Simulation summary

We ran DFT-PBEsol on CaLu2FeO6 (space group R-3) and found that its mass per unit volume is 7.531 g/cm^3, its mean distance to the closest neighbouring atom is 1.985 Å, its lattice constant a is 5.613 Å, its cell length c is 13.14 Å and its average distance from the Lu site to its 6 nearest neighbors is 2.225 Å. We ran DFT-PBEsol on L12 TiNi3 (remark: doubtful: the average over energy may be far from the value at the Fermi level itself, and can even change the other way) and found that its density of electronic states g(E) within roughly 0.2 eV on either side of the Fermi level is 0.459 states/eV per atom and its average band velocity magnitude at EF is 1.986 10⁵ m/s. We ran DFT-PBE on Ca2SeSO6 (space group Pmn21) (+2.4% biaxial strain in the (001) plane) and found that its longest Se bond length in the first coordination shell is 1.730 Å and its perpendicular strain ε⊥ along the (001) normal is -2.713 %. We ran PBE+D3(BJ) on P-AuBr (+1.2% biaxial strain in the (001) plane) and found that its lattice constant a is 4.256 Å, its cell length c is 12.15 Å, its mass per unit volume is 8.358 g/cm^3, its mean distance to the closest neighbouring atom is 2.478 Å, its minimum first-shell distance around Br is 2.478 Å and its longest Br bond length in the first coordination shell is 2.478 Å. Experimentally, unstrained AuBr (P42/ncm) has a = 4.296, c = 12.146 Å (diffraction). Experimentally, unstrained AuBr (phase not stated) has a density of 7.9 g/cm³. When Pb2HfTiO6 (lead hafnium titanium oxide) (space group Fm-3m) (+1.5% biaxial strain in the (001) plane) is calculated with GW (G0W0@PBE), the theoretical direct gap Eg,dir is 2.634 eV. When ordered In0.5Ga0.5Sb (space group P3m1) is calculated with DFT-PBE, the heat of formation is -0.12 eV/atom. We ran MACE-MPA-0 (machine-learned potential) on CdSiN2 (space group R3m) (at 8 GPa) (remark: without LO-TO splitting) and found that its top zone-centre optical mode is 1028 cm⁻¹. We ran PBE+D3(BJ) on Cs2HgSe (cesium mercury selenide) (space group Fm-3m) (remark: doubtful) and found that its directional harmonic mean hole mass ⟨1/mh*⟩⁻¹ is 0.977 m0. We ran DFT-PBEsol on MgScGaSnN4 (space group Pm) and found that its mass per unit volume is 4.887 g/cm^3, its mean distance to the closest neighbouring atom is 2.013 Å, its lattice constant a is 5.360 Å, its b-axis length is 3.369 Å, its cell length c is 5.903 Å and its angle between the a and c axes of the conventional cell is 90.19 degrees. When ordered InP0.5As0.5 (space group P3m1) (+2% biaxial strain in the (0001) plane) is calculated with DFT-PBEsol, the strain energy is 7.771 meV/atom and the average in-plane stress (tensile positive) is 2.269 GPa. When TaNbV2O10 (tantalum niobium vanadium oxide) (space group Pm) (+1.2% biaxial strain in the (100) plane) is calculated with DFT-PBEsol, the cell volume per atom is 13.1 Å³/atom. When hexagonal BaTiO3 is calculated with DFT-PBEsol, the lattice constant a is 5.687 Å, the cell length c is 13.88 Å, the mass per unit volume is 5.978 g/cm^3 and the mean distance to the closest neighbouring atom is 2.127 Å. Experiment gives it a = 5.724, c = 13.965 Å (296 K, diffraction) and a density of 5.806 g/cm³ (hexagonal). When Mg2CuZnO4 (space group Amm2) is calculated with MACE-MPA-0 (machine-learned potential), the shear modulus (VRH average) is 27.26 GPa, the E_VRH is 75.38 GPa, the Poisson's ratio (Hill) is 0.382, the vL (polycrystal) is 6.032 km/s, the isotropic aggregate VS is 2.632 km/s and the Debye temperature (elastic) is 378.9 K. We ran DFT (LDA) on Pb2InNbO6 (lead indium niobium oxide) (space group P4/mmm) and found that its heat of formation is -2.02 eV/atom. We ran rev-vdW-DF2 on MnP-type NiSi (+2% biaxial strain in the (001) plane) and found that its density of electronic states g(E) within roughly 0.2 eV on either side of the Fermi level is 0.261 states/eV per atom. When ZrHfC2 (space group R-3m) (on the lattice of ZrTaC2) is calculated with DFT-PBEsol, the density of electronic states g(E) within roughly 0.2 eV on either side of the Fermi level is 0.145 states/eV per atom. We ran PBE+D3(BJ) on InGa3Se3S (space group P3m1) (+4.5% shear strain between [11-20] and [0001]) and found that its mean distance to the closest neighbouring atom is 2.487 Å, its minimum first-shell distance around Se is 2.484 Å and its longest Se bond length in the first coordination shell is 2.608 Å. When LaAlO3 (lanthanum aluminum oxide) (space group Imma) (-3% biaxial strain in the (001) plane) is calculated with DFT-PBEsol, the theoretical direct gap Eg,dir is 3.448 eV. Experimentally, unstrained LaAlO3 (perovskite, R-3c) has a band gap of 5.6 eV. When MgCoO2 (magnesium cobalt oxide) (space group P3m1) is calculated with MACE-MPA-0 (machine-learned potential) (remark: not the ground state), the compression modulus is 135 GPa. When InScNP (space group P3m1) (+0.75% biaxial strain in the (0001) plane) is calculated with DFT-PBE, the minimum optical phonon frequency ω_min at the Γ point (imaginary modes negative) is 93.53 cm⁻¹. When CuPtMn2 (space group F-43m) is calculated with WC (remark: not the ground state; doubtful), the density of electronic states g(E) within roughly 0.2 eV on either side of the Fermi level is 0.611 states/eV per atom and the spin polarization near the Fermi level is 6.64 %. We ran DFT-PBEsol on ErNbO2 (erbium niobium oxide) (space group R-3m) and found that its heat of formation is -2.32 eV/atom. When WS2 (space group P63/mmc) is calculated with PBE+D3(BJ), the minimum optical phonon frequency ω_min at the Γ point (imaginary modes negative) is 30.19 cm⁻¹ and the mean electronic dielectric constant ε∞ is 11.61. In experiments on WS2 (3R, R3m), the electronic permittivity is 19 (in the basal plane, 298 K, derived from reflectance at 0.83 um). We ran PBEsol+D3(BJ) on MgCdHgSe3 (space group P3m1) and found that its C33 is 78.73 GPa, its C44 is 11.87 GPa, its Poisson's ratio (Hill) is 0.384, its vL (polycrystal) is 3.508 km/s, its isotropic aggregate VS is 1.525 km/s and its Debye temperature (elastic) is 171.1 K. When HfGeN2 (space group P4/mmm) is calculated with optB88-vdW (remark: without LO-TO splitting), the top zone-centre optical mode is 401 cm⁻¹. We ran DFT-r2SCAN on YScAl4N6 (space group Cm) and found that its directional harmonic mean hole mass ⟨1/mh*⟩⁻¹ is 0.506 m0. We ran DFT (LDA) on BaCdPF (space group P4/nmm) (remark: doubtful) and found that its low-frequency dielectric constant is 17.4. When Pb2ScTaO6 (lead scandium tantalum oxide) (space group P4/mmm) (at 4 GPa) is calculated with DFT-HSE06, the theoretical bandgap energy is 3.11 eV. We ran GW (G0W0@PBE) on InAlPAs (space group Pmm2) (at 0.5 GPa) and found that its theoretical direct gap Eg,dir is 1.459 eV. We ran DFT (LDA) on a 2D form of SnSe (tin selenide) and found that its minimum optical phonon frequency ω_min at the Γ point (imaginary modes negative) is 30.64 cm⁻¹. When a 2D form of BiSb3Te6 is calculated with HSE06@PBE, the theoretical bandgap energy is 1.13 eV. We ran PBE0 on Ba2ZrTiO6 (barium zirconium titanium oxide) (space group P4/mmm) and found that its theoretical bandgap energy is 3.91 eV. Experimentally, Ba2ZrTiO6 (alloy, Pm-3m) has a band gap of 3.3 eV (diffuse reflectance).